Computed values

With DSH, we obtain for Li6UO6 (R-3m) (+1% biaxial strain in the (0001) plane) a calculated direct gap E_g,dir of 6.491 eV.

Calculations on SrGeSb2O8 (C2/m) with DFT (r2SCAN) yield a formation energy of -1.79 eV/atom.

With DFT (r2SCAN), we obtain for Y6Si2PTe3 (C2/m) (+3% biaxial strain in the (001) plane, other dimensions held) an average nearest-neighbour interatomic distance of 2.976 angstrom, a shortest Si nearest-neighbour distance of 2.889 angstrom and a longest Si–X distance (X = first-shell neighbor) of 2.954 angstrom.

Calculations on Hf2GeSiO8 (I-4) with DFT (PBEsol) (remark: doubtful) yield a harmonic mean of the directional hole effective masses of 1.421 m0.

Calculations on WTi2Se6 (P-31m) with DFT (PBEsol) yield a DOS within ~0.2 eV of E_F of 0.596 states/eV per atom, a spin polarisation near the Fermi level of -10.85 % and a largest local spin magnetic moment μ_spin of 0.753 μ_B.

Calculations on MnFe2Pt2Pd5 (P4/mmm) (on the lattice of MnFe2Pt2Ni5) with DFT (PBEsol) yield a total magnetic moment per atom of 0.77 Bohr magnetons per atom.

With DFT (PBEsol), we obtain for CaBi2O6 (P-31m) (-0.5% biaxial strain in the (10-10) plane) an atomic volume of 14.7 Å3/atom.

With DFT (PBEsol), we obtain for Fe4Co (C2/m) a spin polarisation near the Fermi level of 14.87 % and a largest local spin magnetic moment μ_spin of 2.392 μ_B.

With hybrid DFT (HSE06), we obtain for Sc2FeCo3 (R-3m) (remark: doubtful: the k-mesh, or the interpolation on it, may be too coarse) an elastic stiffness c11 of -3.63 GPa, an elastic stiffness c12 of 167.5 GPa, an elastic stiffness c13 of 108.5 GPa, an elastic stiffness c33 of 62.08 GPa and an elastic stiffness c44 of -145.5 GPa.

With hybrid DFT (HSE06), we obtain for BaEuAg2Cu2Ge4 (C222) (+1% uniaxial strain along [001]) a DOS within ~0.2 eV of E_F of 0.305 states/eV per atom, a spin polarisation near the Fermi level of 2.13 % and a largest local spin magnetic moment μ_spin of 6.946 μ_B.

Calculations on VRh3 (Pm-3m) (+1.6% biaxial strain in the (001) plane) with PBEsol+SOC yield a Fermi-surface average of v_F of 4.546 10⁵ m/s.

Calculations on Sc2BiSbSe6 (Cm) (+3% shear strain between [001] and [010]) with r2SCAN+D3(BJ) yield an effective mass of electrons of 0.61 m0.

Calculations on PbGe2Si5 (Pmm2) (+2.4% uniaxial strain along [001]) with GFN1-xTB (tight binding) yield an atomic volume of 24.7 Å3/atom.

Calculations on MgSnSe2 (P4/mmm) (on the lattice of MgPbSe2) with DFT (LDA) yield a DOS within ~0.2 eV of E_F of 0.092 states/eV per atom.

With SCAN, we obtain for germanium (Ge) (P63/mmc) an atomic volume of 18.4 Å3/atom. As measured, Ge (Fd-3m) has a volume of 22.64 Å³/atom (298 K, diffraction).

With BEEF-vdW, we obtain for Sr2Zn3Al5 (P-4m2) (remark: doubtful) a DOS within ~0.2 eV of E_F of 0.357 states/eV per atom.